{"formula": "In2SeS", "sg": "No. 187", "case": "biaxially strained by +2% in the (0001) plane", "xc": "LDA", "energy relative to the unstrained cell [meV/atom]": 5.088, "mean in-plane stress, positive in tension [GPa]": 1.712}
{"formula": "tantalum diarsenide", "sg": "No. 12", "xc": "SOGGA", "energy of formation [eV/atom]": -0.55}
{"formula": "CoMn", "sg": "No. 156", "case": "biaxially strained by +1.2% in the (10-10) plane", "xc": "GGA-PBEsol", "lattice constant c [Å]": 7.977, "density [g/cm³]": 9.136, "mean distance to the nearest neighbour [Å]": 2.420, "shortest distance from Mn to its first shell of neighbours [Å]": 2.405, "longest distance from Mn to its first shell of neighbours [Å]": 2.473, "strain normal to the (10-10) plane [%]": -0.827}
{"formula": "BAl3P3As", "sg": "P3m1", "xc": "PBEsol+D3(BJ)", "lowest optical phonon at the zone centre (negative if imaginary) [cm⁻¹]": 62.48}
{"formula": "Ti", "sg": "R-3m", "case": "+1.6% uniaxial strain along [1-100], other dimensions held", "xc": "GGA-PBEsol", "density of states within about 0.2 eV of the Fermi level [states/eV per atom]": 1.265, "mean Fermi velocity [10⁵ m/s]": 2.726, "energy relative to the unstrained cell [meV/atom]": 1.585, "uniaxial stress, positive in tension [GPa]": 2.654}
{"formula": "A15 Mo3Al", "case": "biaxially strained by +0.75% in the (111) plane", "xc": "EAM (force field)", "volume [Å³/atom]": 16.6}
{"formula": "Ba2SrFeSe6", "sg": "No. 87", "xc": "r²SCAN", "largest spin moment on one atom [μB]": 3.432}
{"formula": "Hf3Si3N8", "sg": "No. 5", "case": "biaxially strained by -0.5% in the (001) plane", "xc": "GGA-PBEsol", "volume [Å³/atom]": 11.4}
{"formula": "NbB3", "sg": "No. 166", "xc": "SCAN", "remark": "doubtful: it includes the strain energy of another functional's geometry", "energy of formation [eV/atom]": -0.45}
{"formula": "C6H14O5", "sg": "No. 5", "case": "under an applied pressure of 3 GPa", "experiment": "C6H14O5 (C2) at ambient pressure: volume 7.92 Å³/atom (296 K, diffraction)", "xc": "rVV10", "volume [Å³/atom]": 6.9}
{"formula": "K2CdSn", "sg": "No. 63", "xc": "GGA-PBEsol", "shear modulus (Hill average) [GPa]": 9.00, "Young's modulus (Hill average) [GPa]": 22.57, "Poisson's ratio (Hill average)": 0.254, "longitudinal speed of sound in a polycrystal [km/s]": 2.786, "transverse speed of sound in a polycrystal [km/s]": 1.599, "elastic Debye temperature [K]": 159.4}
{"formula": "ZnPbF6", "sg": "No. 147", "xc": "HSE", "calculated smallest direct gap [eV]": 2.729}
{"formula": "CaPt3Si2", "sg": "No. 191", "xc": "SevenNet-l3i5 (machine-learned potential)", "energy of formation [eV/atom]": -0.93}
{"formula": "CaIn5O8", "sg": "No. 216", "xc": "GGA-PBEsol", "volume [Å³/atom]": 14.3}
{"formula": "C4H4N8", "sg": "No. 14", "case": "under an applied pressure of 1 GPa", "xc": "DD-RSH-CAM", "calculated smallest direct gap [eV]": 5.019}
{"formula": "CH7N7O4", "sg": "No. 7", "case": "-3% (001) biaxial strain, out-of-plane dimension fixed", "xc": "r²SCAN+D4", "remark": "doubtful", "hole mass (harmonic mean over directions) [m_e]": 4.044}